- CrPO₅ (Cc): hybrid DFT (HSE06) calculated widest gap near the Fermi level 3.120 eV, calculated gap between filled and empty levels 3.120 eV, largest spin moment on one atom 0.956 μB
- In₂Ga₃AlAs₆ (Pmm2), neutral In antisite on the Al site, simulation box of 48 atoms: DD-r2SCANH calculated widest gap near the Fermi level 1.086 eV, calculated gap between filled and empty levels 1.086 eV
- Ge₈S₃Se₄Te (Pm): B3LYP calculated widest gap near the Fermi level 1.863 eV, calculated gap between filled and empty levels 1.863 eV
- TaNbO₅ (C2): hybrid DFT (HSE06) calculated widest gap near the Fermi level 4.289 eV, calculated gap between filled and empty levels 4.289 eV
- beta′-MoO3 (P21/c): DD-RSH-CAM calculated widest gap near the Fermi level 3.168 eV, calculated gap between filled and empty levels 3.168 eV; vs experimental value: MoO3 (Pnma): band gap = 2.9 eV (crystalline)
- Hg₃ZnSe₂Te₂ (Pm), neutral vacant Zn site, simulation box of 32 atoms: hybrid DFT (HSE06) calculated widest gap near the Fermi level 0.356 eV, calculated gap between filled and empty levels 0.000 eV
- K2Bi8Se13 (P-1): DFT (LDA) calculated widest gap near the Fermi level 0.723 eV, calculated gap between filled and empty levels 0.723 eV; vs experimental value: K2Bi8Se13 (β, P21/m): optical gap = 0.54 eV (approximate value, optical)
- Sn₂Ge₂Se₃Te (Pm), Sb substituting for Te (3-fold site), 1 of 4 replaced: DFT (r2SCAN) calculated widest gap near the Fermi level 0.620 eV, calculated gap between filled and empty levels 0.000 eV
- Fr₂PtTe₂ (Immm): DFT (LDA) calculated widest gap near the Fermi level 0.681 eV, calculated gap between filled and empty levels 0.681 eV
- ordered GaP₀.₈Sb₀.₂ (Cm), Pb substituting for Ga (site 3 of 5), 1 of 15 replaced: r2SCAN+rVV10 calculated widest gap near the Fermi level 0.435 eV, calculated gap between filled and empty levels 0.000 eV
- BaCoSe₂O₈ (R3̄): hybrid DFT (HSE06) calculated widest gap near the Fermi level 4.376 eV, calculated gap between filled and empty levels 4.376 eV, largest spin moment on one atom 2.733 μB
- M'-type yttrium orthotantalate, Na substituting for Ta, x_Na = 25%: DFT (LDA) calculated widest gap near the Fermi level 3.414 eV, calculated gap between filled and empty levels 0.065 eV; vs experimental value: YTaO4 (P2/c): optical gap = 5.1 eV (at an unstated temperature, from absorption and luminescence, on a powder)
- α-PbO2-type stannic oxide (Pbcn), H substituting for O, 1 of 16 replaced: DFT (r2SCAN) calculated widest gap near the Fermi level 2.507 eV, calculated gap between filled and empty levels 0.000 eV; vs experimental value: SnO2 (Pbcn): band gap = 3.74 eV (film, optical transmission)
- zinc blende ZnS, Ge substituting for Zn, 1 of 16 replaced: DFT (LDA) calculated widest gap near the Fermi level 1.172 eV, calculated gap between filled and empty levels 1.172 eV; vs experimental value: undoped ZnS (sphalerite, F-43m): band gap = 3.6 eV (at Γ)
- LiSrCuF₆ (P312): r2SCAN+rVV10 calculated widest gap near the Fermi level 5.061 eV, calculated gap between filled and empty levels 2.106 eV
- Ga3Al5PAs7 (Pm), neutral Al vacancy (site 3 of 5), 32-atom cell: SCAN+rVV10 calculated widest gap near the Fermi level 1.374 eV, calculated gap between filled and empty levels 0.000 eV